First-principles data

| crystal | space group | system | experimental value | method | remark | result |
|---|---|---|---|---|---|---|
| trigonal GaInTeO6(30-32) | #150 | - | - | r2SCAN | - | surface energy σ 1.4 J/m² |
| triclinic PbBi6O20P4 | #2 | - | - | HSE06 | - | static ε_r 49 |
| orthorhombic AlScO3 | #33 | - | - | r2SCAN | - | heat of formation -3.5 eV per atom |
| BaLuAgSe3 | Cmcm | - | - | r2SCAN | - | r2SCAN electronic dielectric constant 6.57 |
| cubic Fe2Mg7O9 | #225 | temperature: 1600 | - | PET-OMat, by classical dynamics | - | mean CLTE, 300 K to 1600 K (MD, universal potential) 18.4 ×10⁻⁶ K⁻¹ |
| triclinic N4H15CuAl4F16 | #1 | - | - | r2SCAN+rVV10 | - | mass per unit volume 2.72 g/cm³; formation energy ΔE_cp relative to the most competing phases 38 meV per atom; cohesion energy 4.31 eV per atom |
| Li8Ba3Ca3Si4N12 | P2 | - | - | r2SCAN+rVV10 | - | heat of formation -1.1 eV per atom |
| monoclinic AlScCa3SiS8 | #11 | - | - | HSE06 | - | calculated energy gap 3.4 eV |
| MgFeSi2N4 | Pc | - | - | r2SCAN | - | magnetic moment per atom 0.0 μB per atom |
| monoclinic Na7Y2P7O24 | #13 | - | - | r2SCAN | - | shear modulus G 26 GPa; modulus of elasticity 66 GPa |
| rock-salt BaTe | Fm-3m | (100) surface | - | r2SCAN+rVV10 | - | surface energy σ 0.4 J/m² |
| tetragonal Mg5Ag4Na6Si5O20 | #82 | - | - | r2SCAN+rVV10 | - | volume per atom 12 Å3/atom |
| orthorhombic MgHo2GeO6 | #29 | - | - | HSE06 | - | mass per unit volume 7.07 g/cm³; formation energy ΔE_cp relative to the most competing phases 43 meV per atom |
| orthorhombic BeCdTe2 | #33 | - | - | r2SCAN | - | heat of formation -0.5 eV per atom |
| rhombohedral Be3B2O3N2 | #160 | - | - | r2SCAN | - | heat of formation -2.2 eV per atom |
| rhombohedral Ir7LaCs8O24 | #166 | - | - | r2SCAN | - | mass per unit volume 6.88 g/cm³; formation energy ΔE_cp relative to the most competing phases -16 meV per atom; cohesion energy 4.56 eV per atom |
| tetragonal Bi5Y9O5 | #85 | - | - | r2SCAN+rVV10 | - | compression modulus 82 GPa |
| orthorhombic Zn6Pd38As | #38 | - | - | r2SCAN | - | volume per atom 15 Å3/atom |
| tetragonal W2GdTlO8 | #82 | - | - | r2SCAN | - | mass per unit volume 8.14 g/cm³; formation energy ΔE_cp relative to the most competing phases 95 meV per atom; cohesion energy 6.19 eV per atom |
| hexagonal Al9Co2Cs | #191 | - | - | r2SCAN | - | magnetic moment per atom 0.0 μB per atom |
| orthorhombic GaNdSrO4 | #33 | - | - | HSE06 | 4f levels left out | calculated energy gap 5.4 eV |
| CsZr3Te2 | P4/mmm | - | - | rev-vdW-DF2 | - | mass per unit volume 6.60 g/cm³; formation energy ΔE_cp relative to the most competing phases 13 meV per atom; D(E_F) 0.54 per eV per atom |
| Cu2GaAlTe4 | Pmn21 | - | Cu2GaAlTe4 (alloy, I-42d): band gap = 1.65 eV (film, optical absorption) | r2SCAN+rVV10 | - | calculated energy gap 0.7 eV |
| orthorhombic AlPt2Sr2 | #71 | - | - | PBEsol | - | shear modulus G 33 GPa; modulus of elasticity 86 GPa |
| monoclinic Cd2Li3SbO6 | #12 | - | - | HISS | - | calculated bandgap energy E_g from HISS 4.39 eV; offset of the lowest direct gap above the band gap calculated with HISS 0.35 eV |
| orthorhombic AlBa3O | #74 | - | - | SCAN | - | mass per unit volume 4.65 g/cm³; D(E_F) 0.60 per eV per atom |
| trigonal Al7Y2NaC7 | #164 | - | - | r2SCAN | - | compression modulus 130 GPa |
| trigonal TiTlSbO6 | #149 | - | - | r2SCAN | - | heat of formation -1.9 eV per atom |
| trigonal Co5Zr3Si | #164 | - | - | r2SCAN | - | volume per atom 14 Å3/atom |
| monoclinic MgIn2P4S12 | #3 | - | - | r2SCAN+rVV10 | - | compression modulus 28 GPa |
| half-Heusler CoTiSb(210) | - | spin-restricted | - | r2SCAN | - | surface energy σ 2.1 J/m² |
| cubic Pt2Bi2O7 | #227 | - | volume = 12.68 Å³/atom (diffraction) | r2SCAN | - | volume per atom 13 Å3/atom |